First-principles data

Compound; Symmetry; Case; expt.; Functional; Result
BaHOI; P63mc, No. 186; -; -; HSE06; "calculated minimum direct band gap 4.929 eV; harmonic mean of the directional hole effective masses 1.148 m_0"
SrTaH7; P21/m, No. 11; at a pressure of 3 GPa; -; vdW-DF-C09; calculated minimum direct band gap 1.389 eV
Na2LiRhH6; P-3m1, No. 164; -; -; LDA; calculated minimum direct band gap 2.872 eV
C8H8I4; P21/c, No. 14; -; -; HSE06+D3(BJ); "calculated minimum direct band gap 3.543 eV; harmonic mean of the directional hole effective masses 1.181 m_0"
Hg2GeTe4; I-4, No. 82; (100) in-plane biaxial strain of -3%, no out-of-plane cell relaxation; unstrained Hg2GeTe4 (I-4): band gap 0.4 eV (polycrystal, Goldsmid-Sharp estimate from the measured Seebeck maximum); HSE06; "calculated minimum direct band gap 0.778 eV; total energy per atom referenced to zero strain 12.17 meV/atom; mean in-plane stress (negative in compression) -2.079 GPa"
K2PdF3Cl; Amm2, No. 38; -; -; TASK; calculated minimum direct band gap 2.108 eV
ZnCd2HgS4; I-42m; -; -; MN15; "calculated minimum direct band gap 3.103 eV; optical transition energy (median) 8.112 eV"
Na2AgTlF6; R3; at 5 GPa; -; HSE06; calculated minimum direct band gap 2.837 eV